Computed values

Measurements on KBe2(BO3)F2 (R-3c) find a bulk modulus of 31 GPa (synchrotron powder XRD to 10.2 GPa).
Q: What does r2SCAN give for rhombohedral KBe2(BO3)F2 [#167]?
A: The gap slope with pressure is 218 meV/GPa, the calculated gap slope with log volume is -6.06 eV, the calculated least direct gap slope with log volume is -6.06 eV and the hydrostatic bulk modulus is 27.7 GPa.

Task: estimate the r2SCAN result for Sr2Sn3O8 [P63mc].
Answer: gap slope with pressure 46.6 meV/GPa, calculated gap slope with log volume -4.88 eV, calculated least direct gap slope with log volume -4.93 eV and hydrostatic bulk modulus 105 GPa

Q: What does r2SCAN+rVV10 give for tetragonal KSn2Cl5 [#140]?
A: The gap slope with pressure is -87.5 meV/GPa, the calculated gap slope with log volume is 1.55 eV, the calculated least direct gap slope with log volume is 1.01 eV and the hydrostatic bulk modulus is 17.7 GPa.

Q: What does r2SCAN give for Sr3MgPtO6 [R-3c]?
A: The gap slope with pressure is 16.0 meV/GPa, the calculated gap slope with log volume is -1.91 eV, the calculated least direct gap slope with log volume is -1.99 eV and the hydrostatic bulk modulus is 119 GPa.

Task: estimate the r2SCAN result for tetragonal CsGe [#142].
Answer: gap slope with pressure -38.9 meV/GPa, calculated gap slope with log volume 0.58 eV, calculated least direct gap slope with log volume 1.66 eV and hydrostatic bulk modulus 14.9 GPa

Q: What does r2SCAN give for triclinic Cu3(SeO3)2Cl2 [#2]?
A: The gap slope with pressure is -37.8 meV/GPa, the calculated gap slope with log volume is 1.07 eV, the calculated least direct gap slope with log volume is 0.77 eV, the log moment slope with log volume is 0.07 and the hydrostatic bulk modulus is 28.2 GPa.

Task: estimate the r2SCAN+U result for monoclinic NaLaCoWO6 [#4].
Answer: gap slope with pressure -22.4 meV/GPa, calculated gap slope with log volume 3.12 eV, calculated least direct gap slope with log volume 2.90 eV, log moment slope with log volume 0.02 and hydrostatic bulk modulus 139 GPa

As measured, CaCO3 (R-3c) has a bulk modulus of 74 GPa (calcite).
Q: What does r2SCAN give for calcite CaCO3 [R-3c]?
A: The gap slope with pressure is 21.1 meV/GPa, the calculated gap slope with log volume is -1.67 eV, the calculated least direct gap slope with log volume is -0.78 eV and the hydrostatic bulk modulus is 79.4 GPa.

Q: What does r2SCAN+rVV10 give for Ba5Ge2Te2 [Cmce]?
A: The gap slope with pressure is -32.8 meV/GPa, the calculated gap slope with log volume is 1.05 eV, the calculated least direct gap slope with log volume is 1.07 eV and the hydrostatic bulk modulus is 32.0 GPa.

Q: What does r2SCAN give for tetragonal CuGa2AsSe2 [#119]?
A: The gap slope with pressure is 61.6 meV/GPa, the calculated gap slope with log volume is -4.32 eV, the calculated least direct gap slope with log volume is -4.32 eV and the hydrostatic bulk modulus is 70.1 GPa.

Q: What does r2SCAN give for Cd(BH4)2 [P42nm]?
A: The gap slope with pressure is 122 meV/GPa, the calculated gap slope with log volume is -3.17 eV, the calculated least direct gap slope with log volume is -3.17 eV and the hydrostatic bulk modulus is 25.9 GPa.

Task: estimate the r2SCAN result for monoclinic NaCa2IO6 [#14].
Answer: gap slope with pressure 66.6 meV/GPa, calculated gap slope with log volume -5.85 eV, calculated least direct gap slope with log volume -6.18 eV and hydrostatic bulk modulus 87.8 GPa

Task: estimate the r2SCAN result for Rb2LiPO4 [Cmc21].
Answer: gap slope with pressure 169 meV/GPa, calculated gap slope with log volume -6.61 eV, calculated least direct gap slope with log volume -6.76 eV and hydrostatic bulk modulus 39.2 GPa

Q: What does r2SCAN give for MgGe(PO4)2 [C2/m]?
A: The gap slope with pressure is 32.7 meV/GPa, the calculated gap slope with log volume is -2.78 eV, the calculated least direct gap slope with log volume is -2.47 eV and the hydrostatic bulk modulus is 85.3 GPa.

Q: What does r2SCAN+U give for triclinic Ca2MnSbO6 [#2]?
A: The gap slope with pressure is -22.9 meV/GPa, the calculated gap slope with log volume is 3.48 eV, the calculated least direct gap slope with log volume is 2.90 eV, the log moment slope with log volume is 0.20 and the hydrostatic bulk modulus is 152 GPa.

Task: estimate the r2SCAN result for monoclinic Ag2PtF8 [#12].
Answer: gap slope with pressure 26.5 meV/GPa, calculated gap slope with log volume -1.04 eV, calculated least direct gap slope with log volume -0.54 eV, log moment slope with log volume 0.01 and hydrostatic bulk modulus 39.3 GPa